W2MoS3Se3 (space group Cm), +1.6% biaxial strain in the (001) plane, other dimensions held by GFN1-xTB (tight binding) -> energy relative to the unstrained structure 3.779 meV per atom, mean in-plane stress (negative in compression) 1.995 GPa
trigonal Ga2InN3 (space group P-3m1) by HSE06 -> theoretical minimum direct band gap 2.229 eV
zinc blende indium(III) arsenide, -1% [001] uniaxial strain by PBEsol -> V/N 28.1 Å^3/atom; vs experiment: unstrained InAs (F-43m): volume = 27.79 Å³/atom (diffraction)
orthorhombic GaAl5As6 (space group Pmm2), (001)-plane biaxial strain: +3% by GFN1-xTB (tight binding) -> energy relative to the unstrained structure 8.669 meV per atom, mean in-plane stress (negative in compression) 2.003 GPa
AlGe2TaO6 (space group Fm-3m), at 4 GPa by LDA -> V/N 10.8 Å^3/atom
FePtPdNi (space group Pmmm) by BLYP -> average DOS within approximately ±0.2 eV of the Fermi level 0.956 states/eV per atom, avg. Fermi velocity vF 3.012 10⁵ m/s, electron spin polarization in an energy window around EF -58.41 %, max. atomic spin moment ms 3.109 μB
tetragonal CsTlFBr (space group P4mm) by PBE -> density ρ 4.779 g/cm³, avg. NN distance rNN 2.884 Å, length of lattice vector a 4.539 Å, cell parameter along the c axis 7.357 Å, average distance from the F site to its first coordination shell 2.501 Å
orthorhombic ordered InP0.25Sb0.75 (space group Pmm2) by PET-MAD-S 1.6 (machine-learned potential) -> bulk modulus 47 GPa
orthorhombic KBiZr2O6 (space group Amm2) by PBEsol -> harmonic mean of the directional hole effective masses 1.786 m_e
orthorhombic ordered W0.5Mo0.5Se2 (space group Pmmn), -4.5% [001] uniaxial strain by r²SCAN+D3(BJ)-ATM -> energy relative to the unstrained structure 25.89 meV per atom, applied uniaxial stress (σ > 0 for tension) -9.083 GPa
rhombohedral Pb3CdTe4 (space group R-3m) by PBE (remark: doubtful: the gap is so narrow that the bands may be inverted) -> harmonic mean of the directional hole effective masses 0.225 m_e
TiTaNbC3 (space group P3m1) by rev-vdW-DF2 -> average DOS within approximately ±0.4 eV of the Fermi level 0.327 states/eV per atom, ΔE relative to the P-3m1 ordered structure (33% unlike pairs) -0.836 meV per atom
cubic InCo (space group Pm-3m) by PET-OMat-S (machine-learned potential) -> formation energy per atom 0.13 eV atom⁻¹
CsCdBr3 (space group P63/mmc), -1% uniaxial strain along [11-20] by PBE -> minimum optical phonon frequency ω_min at the Γ point (imaginary modes negative) 14.60 cm-1, direction-averaged optical dielectric constant 3.283, directionally averaged long-wavelength refractive index 1.812; vs experiment: unstrained CsCdBr3 (P63/mmc): refractive index = 1.76 (at 1000 nm, quoted in a review table)
hexagonal ordered W0.75Mo0.25S2 (space group P-6m2) by PBE+D3(BJ) -> V/N 17.4 Å^3/atom
hexagonal WTiSi2 (space group P-6m2) by r2SCAN -> V/N 14.8 Å^3/atom